Computed values

When monoclinic Ba2MnP2O8 (No. 12) (+1.6% equibiaxial strain in (001), other strain components zero) is calculated with HSE06 (remark: doubtful), the hole mass (harmonic mean over directions) is 1.740 m_e.
We ran PBEsol on rhombohedral NbWCo9Cu (No. 160) and found that its bulk modulus is 251 GPa.
When MoPt3 (Pmmn) is calculated with vdW-DF, the volume is 16.1 Å³/atom.
We ran PBEsol on tetragonal Mn2Fe3Co2Ni3 (No. 123) and found that its magnetic moment is 1.02 μB/atom.
We ran PBEsol+DMFT on LuNb2Al4 (I4/mmm) and found that its largest lasting moment of a d shell in the paramagnet is 0.108 μB, its largest instantaneous moment of a d shell is 1.754 μB and its mass enhancement of the quasiparticles is 1.074.
When orthorhombic tungsten mononitride (WN) (No. 62) is calculated with LDA (remark: doubtful: it includes the strain energy of another functional's geometry), the formation energy is -0.64 eV/atom. In experiments on WN (phase not stated), the formation enthalpy is -0.124 eV/atom.
We ran MACE-MPA-0 (machine-learned potential) on orthorhombic Rb2K2Zn2SnSi (No. 38) (remark: without LO-TO splitting) and found that its highest zone-center phonon is 306 cm-1.
When TiNi7 (P-6m2) (on the lattice of VNi7) is calculated with r2SCAN, the largest spin moment on one atom is 0.688 μB.
When trigonal WPt2S4Se2 (No. 156) is calculated with r²SCAN+rVV10, the density of states within about 0.2 eV of the Fermi level is 0.120 states/eV per atom.
We ran PBEsol on Cr2CN (Ama2) and found that its formation energy is -0.43 eV/atom.
When orthorhombic Ti3NbCN3 (No. 38) is calculated with TM, the density of states within about 0.2 eV of the Fermi level is 0.352 states/eV per atom.
We ran PBEsol on half-Heusler ErNiBi and found that its density of states within about 0.2 eV of the Fermi level is 2.703 states/eV per atom, its mean Fermi velocity is 0.589 10⁵ m/s, its spin polarisation near the Fermi level is -91.78 %, its shear modulus (Hill average) is 46.40 GPa, its Young's modulus (Hill average) is 116.8 GPa and its elastic constant C11 is 163.8 GPa.
We ran PBEsol+DMFT on rhombohedral RuCoNi2Si8 (No. 166) (under an applied pressure of 12 GPa) and found that its largest lasting moment of a d shell in the paramagnet is 0.042 μB, its largest instantaneous moment of a d shell is 1.319 μB and its mass enhancement of the quasiparticles is 1.049.
We ran r2SCAN on orthorhombic MoPtB2 (No. 62) and found that its density of states within about 0.4 eV of the Fermi level is 0.260 states/eV per atom.
We ran r2SCAN on Sn4HgSe2Te3 (R3m) and found that its volume is 29.5 Å³/atom.
We ran PET-MAD-S 1.6 (machine-learned potential) on hexagonal InCuAl2O4 (No. 187) ([11-20] axis strained uniaxially by -0.75%) and found that its energy relative to the unstrained cell is 0.524 meV/atom and its uniaxial stress, positive in tension is -2.134 GPa.
When rhombohedral disilicon hexabromide (SiBr3) (No. 148) is calculated with r²SCAN+D3(BJ), the volume is 33.6 Å³/atom. In the lab, SiBr3 (C2/m) shows a volume of 33.76 Å³/atom (173 K, diffraction).
When tetragonal RuPt (No. 123) (shear strain of +2.25% between the [001] and [100] directions) is calculated with PBEsol, the density of states within about 0.2 eV of the Fermi level is 1.337 states/eV per atom, the mean Fermi velocity is 4.833 10⁵ m/s, the energy relative to the unstrained cell is 5.239 meV/atom and the shear stress is 5.168 GPa.
When rhombohedral calcium nitride chloride (Ca2NCl) (No. 166) (shear strain of +3% between the [1-100] and [11-20] directions) is calculated with PBEsol, the static dielectric constant is 13.5.
We ran HSE06 on rhombohedral KTmSe2 (No. 166) and found that its largest spin moment on one atom is 1.956 μB.
We ran SevenNet-0 (machine-learned potential) on tetragonal CoRh4 (No. 87) (constrained to the IrRh4 lattice) and found that its elastic constant C44 is 80.70 GPa, its Poisson's ratio (Hill average) is 0.368, its longitudinal speed of sound in a polycrystal is 5.010 km/s, its transverse speed of sound in a polycrystal is 2.288 km/s and its elastic Debye temperature is 316.4 K.
We ran PET-OMat-S (machine-learned potential) on monoclinic La2Fe2SiGe3 (No. 8) and found that its bulk modulus is 89 GPa.
We ran HSE06+D3(BJ) on monoclinic C2H4Sb4 (No. 14) and found that its density of states within about 0.4 eV of the Fermi level is 0.118 states/eV per atom.
We ran r²SCAN-L on trigonal PdAu3Sb6 (No. 156) (remark: doubtful: it includes the strain energy of another functional's geometry) and found that its formation energy is 0.04 eV/atom.
When Ni3Sb2 (Ibam) (on the lattice of Pd3Sb2) is calculated with BEEF-vdW, the density of states within about 0.2 eV of the Fermi level is 0.564 states/eV per atom.
When tetragonal Ca2CuGa3Al4 (No. 115) is calculated with r2SCAN, the density of states within about 0.2 eV of the Fermi level is 0.211 states/eV per atom, the shear modulus (Hill average) is 38.65 GPa, the Young's modulus (Hill average) is 97.74 GPa, the elastic constant C11 is 122.0 GPa, the elastic constant C12 is 40.26 GPa and the elastic constant C13 is 36.45 GPa.
When trigonal GaBiSe2Te (No. 156) (-0.8% biaxial strain parallel to (0001)) is calculated with HSE06+D3(BJ), the density of states within about 0.2 eV of the Fermi level is 0.021 states/eV per atom.
When cubic TaRuPt4 (No. 216) is calculated with PBEsol+DMFT, the largest lasting moment of a d shell in the paramagnet is 0.800 μB, the largest instantaneous moment of a d shell is 1.730 μB and the mass enhancement of the quasiparticles is 1.642.
We ran MACE-MPA-0 (machine-learned potential) on triclinic Mg2Sn2PAs3 (No. 1) and found that its volume is 27.5 Å³/atom.
We ran r²SCAN+rVV10 on trigonal VMo2TaSe8 (No. 156) ([11-20] axis strained uniaxially by +1.5%) and found that its volume is 21.3 Å³/atom.
When L12 PtNi3 (spin polarisation off) is calculated with PBEsol, the lattice constant a is 3.588 Å, the density is 13.34 g/cm³ and the mean distance to the nearest neighbour is 2.537 Å. Experiment gives PtNi3 (cP4, Pm-3m) a = 3.67 Å.
We ran PBEsol on monoclinic Zr4NiSi4 (No. 12) and found that its volume is 16.4 Å³/atom.